Within PBEsol, cubic BaTiO3 in Pm-3m is found to have a mean atomic volume of 12.5 Å3/atom. Experimentally, BaTiO3 (Pm-3m) has a volume of 13.14 Å³/atom (298 K, diffraction). Within PBEsol, AlCuLi$_{2}$As$_{2}$ in R3m (under 5 GPa) is found to have a mean atomic volume of 15.5 Å3/atom. Within r2SCAN, fcc In is found to have a mean atomic volume of 26.1 Å3/atom. In experiments on In (I4/mmm), the volume is 26.14 Å³/atom (diffraction). Within MACE-MPA-0 (machine-learned potential), HfSiO4 in I-4m2 is found to have a mean atomic volume of 11.5 Å3/atom. Experimentally, HfSiO4 (I41/amd) has a volume of 10.73 Å³/atom (diffraction). SnHfMg$_{2}$O$_{6}$ in Fm$\bar{3}$m (under 4.5 GPa) was studied in PBE, where its mean atomic volume equals 13.0 Å3/atom. Sn$_{3}$BaO$_{4}$ in Cm (under 2 GPa) was studied in r2SCAN+rVV10, where its mean atomic volume equals 17.3 Å3/atom. Within PET-OMAD-S (machine-learned potential), SnPbAg$_{2}$Te$_{4}$ in I$\bar{4}$ (under biaxial strain of -0.8% in the (001) plane) is found to have a mean atomic volume of 35.6 Å3/atom. ordered MoS$_{1.5}$Se$_{0.5}$ in P3m1 (under biaxial strain of +1.5% in the (0001) plane) was studied in GFN1-xTB (tight binding) (remark: doubtful: it relaxed to a cell whose proportions differ from the given one's by over 8%), where its mean atomic volume equals 18.9 Å3/atom. ordered Hf$_{0.5}$Zr$_{0.5}$O$_{2}$ in Pmmn was studied in PET-OMAD-S+D3(BJ) (machine-learned potential), where its mean atomic volume equals 10.8 Å3/atom. bcc Fe (uniaxial [110] strain of +0.75%) was studied in MEAM (force field), where its mean atomic volume equals 11.8 Å3/atom. Experimentally, unstrained Fe (Im-3m) has a volume of 11.84 Å³/atom (diffraction). Al3PAsSb in P3m1 was studied in PBE+D3, where its mean atomic volume equals 24.4 Å3/atom. Within PBEsol, Ta$_{5}$Zr$_{2}$C$_{7}$ in C2/m (uniaxial [001] strain of -1.6%) is found to have a mean atomic volume of 11.3 Å3/atom. Within SCAN, rock salt GaN in Fm$\bar{3}$m (under 10 GPa) is found to have a mean atomic volume of 9.1 Å3/atom. Experiment gives GaN (P63mc) at ambient pressure a volume of 11.52 Å³/atom (diffraction). Within LDA, ordered In$_{0.5}$Ga$_{0.5}$P$_{0.5}$As$_{0.5}$ in P3m1 is found to have a mean atomic volume of 23.5 Å3/atom. AlAg in Pm-3m was studied in optB88-vdW, where its mean atomic volume equals 17.0 Å3/atom. When AlAg (R-3m) is measured, the volume is 17.18 Å³/atom (diffraction). ordered Si$_{0.5}$Ge$_{0.25}$Sn$_{0.25}$ in Pmm2 (under biaxial strain of +1% in the (001) plane) was studied in PET-MAD-S 1.6 (machine-learned potential), where its mean atomic volume equals 24.4 Å3/atom. Within MACE-MPA-0 (machine-learned potential), SrGa2TiO6 in P4/mmm is found to have a mean atomic volume of 11.2 Å3/atom. Within SevenNet-l3i5+D3(BJ) (machine-learned potential), SiC$_{3}$O$_{8}$ in C2 is found to have a mean atomic volume of 8.9 Å3/atom. Within PBEsol, CdSnP2 in R3m is found to have a mean atomic volume of 25.3 Å3/atom. Zr2GeSi3 in C2 was studied in PBEsol, where its mean atomic volume equals 16.6 Å3/atom. ordered WS$_{1.25}$Se$_{0.75}$ in Cm (Cm-ordered, unlike-pair fraction 40%) was studied in PBE+D3(BJ), where its mean atomic volume equals 18.3 Å3/atom. monoclinic ZrO$_{2}$ in P2$_{1}$/c was studied in SevenNet-l3i5 (machine-learned potential), where its mean atomic volume equals 12.2 Å3/atom. As measured, it has a volume of 11.70 Å³/atom (diffraction). Al$_{8}$Cu$_{3}$Pt in C222 (under biaxial strain of -1% in the (100) plane) was studied in PET-OMAD-S (machine-learned potential), where its mean atomic volume equals 14.7 Å3/atom. Cs$_{3}$SbAsBr$_{9}$ in P3m1 was studied in PBE, where its mean atomic volume equals 39.1 Å3/atom.